Computed values

At the DFT (PBE) level, β-tin-type indium(III) antimonide shows a near-Fermi-level density of states (DOS, window half-width ≈ 0.2 eV) of 0.405 states/eV per atom and a ⟨v_F⟩ of 12.01 10⁵ m/s.
According to DFT (PBEsol), tetragonal ScHfCu₂ (P4/mmm) (remark: without LO-TO splitting) has a maximum zone-center phonon frequency (no LO-TO splitting) of 220 cm⁻¹.
According to HSE06 hybrid DFT, a two-dimensional crystal of ordered InSe₀.₅S₀.₅ has a theoretical band-gap energy of 2.72 eV.
According to HSE06 hybrid DFT, cubic HfNiSi (F4̄3m) (+0.75% uniaxial strain along [001]) has a theoretical band-gap energy of 0.86 eV.
According to DFT (PBEsol), TaSbO5 (Cmcm) has a theoretical band-gap energy of 1.02 eV.
According to PET-OMat-S+D3(BJ) (machine-learned potential), trigonal MgB₂Br₈ (P3̄m1) has a cell volume per atom of 30.1 Å³ per atom.
At the DFT (PBEsol) level, tetragonal LiMg₁₄SbO₁₆ (P4/mmm) (+1.5% biaxial strain in the (110) plane, other dimensions held) shows a strain energy per atom of 4.662 meV atom⁻¹ and a direction-averaged in-plane stress σ_ip (positive for tension) of 5.327 GPa.
At the HSE06@PBE level, NaLiB2Cl8 (Amm2) shows a theoretical band-gap energy of 6.93 eV.
At the PBE+D3(BJ) level, wurtzite gallium(III) phosphide (P6₃mc) shows a relative energy vs. the sphalerite-type polymorph of 9.67 meV atom⁻¹.
According to DFT (PBEsol), Ti2GeO6 (C222) (+2.4% uniaxial strain along [100]) has a strain energy per atom of 1.655 meV atom⁻¹ and a uniaxial stress (tension positive) of 1.269 GPa.
According to HSE06 hybrid DFT, orthorhombic Rb₂As₃ (Fmmm) has a theoretical band-gap energy of 0.93 eV.
At the PBE+D3 level, orthorhombic ordered Sn₀.₂₅Ge₀.₇₅O₂ (Immm) shows an electron effective mass m* of 0.20 m0.
According to DFT (PBE), hexagonal ordered Si₀.₅Sn₀.₅ (P6₃mc) has a formation enthalpy of 0.19 eV/atom.
At the r2SCAN meta-GGA level, Ti3MoAl8 (Imm2) (-3% uniaxial strain along [100], other dimensions held) shows a near-Fermi-level density of states (DOS, window half-width ≈ 0.4 eV) of 0.487 states/eV per atom.
According to DFT (PBE), SnGe2SiO8 (P3) (at 10 GPa) has a cell volume per atom of 15.8 Å³ per atom.
According to rev-vdW-DF2, monoclinic BiSb₃SeTe₅ (Cm) (remark: doubtful: it relaxed to a cell whose proportions differ from the given one's by over 8%) has a cell volume per atom of 32.2 Å³ per atom.
At the DFT (PBEsol) level, In2Ga3AlP6 (Cm) (at 3 GPa) shows a cell volume per atom of 19.2 Å³ per atom.
According to DFT (PBE), orthorhombic GeSi₂O₆ (C222) (at 12 GPa) has a unit-cell parameter a of 5.063 Å, a mass per unit volume of 3.050 g/cm^3, an average nearest-neighbor distance of 1.619 Å, a minimum first-shell coordination distance d_min of Si of 1.597 Å, a longest Si–neighbour distance in the first coordination sphere of 1.612 Å and a relative volume change of -9.983 %.
According to PET-OMAD-S+D3(BJ) (machine-learned potential), orthorhombic W₂MoSi₆ (C222) (-0.5% biaxial strain in the (001) plane) has a strain energy per atom of 0.884 meV atom⁻¹ and a direction-averaged in-plane stress σ_ip (positive for tension) of -2.244 GPa.
According to DFT (PBE), LuYCo8C8 (P-4m2) has a theoretical lowest unoccupied minus highest occupied band energy on the Brillouin-zone sampling grid (can exceed the band gap, 0 if smaller than 0.1 eV) of 0.00 eV.
According to PBEsol+D3, rhombohedral caesium germanium chloride (R3m) (on the lattice of CsGeBr3) has a c33 of 18.86 GPa, a c44 of 10.98 GPa, a ν_H of 0.142, a speed of sound (longitudinal, polycrystalline) of 2.570 km s⁻¹, a transverse wave speed c_T in a polycrystalline solid of 1.660 km s⁻¹ and a Debye temperature from elastic wave velocities of 169.9 K.
At the SevenNet-l3i5 (machine-learned potential) level, KMo2AgC2 (P-6m2) shows a cell volume per atom of 16.2 Å³ per atom.
At the DFT (PBE) level, In (I4/mmm) shows a bulk modulus B of 35 GPa. When it is measured, the bulk modulus is 41.1 GPa (300 K).
According to GLLB-SC, Sr3GeSe (P3m1) (remark: doubtful) has a harmonic mean of the directional hole effective masses of 0.659 m0.
At the DFT (PBE) level, monoclinic ordered Ga₁.₅Al₀.₅O₃ (Cm) (-2.4% biaxial strain in the (100) plane, other dimensions held) shows an average nearest-neighbor distance of 1.829 Å, a minimum first-shell coordination distance d_min of Ga of 1.821 Å and a longest Ga–neighbour distance in the first coordination sphere of 2.069 Å.
According to DFT (PBE), rhombohedral KLiTa₂O₆ (R32) has a cell volume per atom of 12.4 Å³ per atom.
At the DFT (PBE) level, elemental silicon-II shows a cell volume per atom of 15.3 Å³ per atom. In the lab, Si (Fd-3m) shows a volume of 20.02 Å³/atom (298 K, diffraction).
At the PBE+D3(BJ) level, monoclinic W₃MoS₄Se₄ (Pm) shows a formation enthalpy of -0.77 eV/atom.
At the DFT (PBEsol) level, GaAl3As4 (Amm2) shows a unit-cell parameter a of 4.014 Å, a b lattice parameter of 8.022 Å, a unit-cell parameter c of 11.33 Å, a mass per unit volume of 4.100 g/cm^3, an average nearest-neighbor distance of 2.455 Å and a minimum first-shell coordination distance d_min of Ga of 2.457 Å.
At the SevenNet-l3i5 (machine-learned potential) level, BiAl3O6 (Pm) shows a formation enthalpy of -2.40 eV/atom.
At the PBEsol+U level, Sr2HfTiO6 (Amm2) (started as Amm2) (remark: doubtful) shows a harmonic mean of the directional hole effective masses of 1.354 m0.
At the r2SCAN meta-GGA level, LaPbAlNbO6 (F-43m) (at 10 GPa) shows a cell volume per atom of 11.5 Å³ per atom.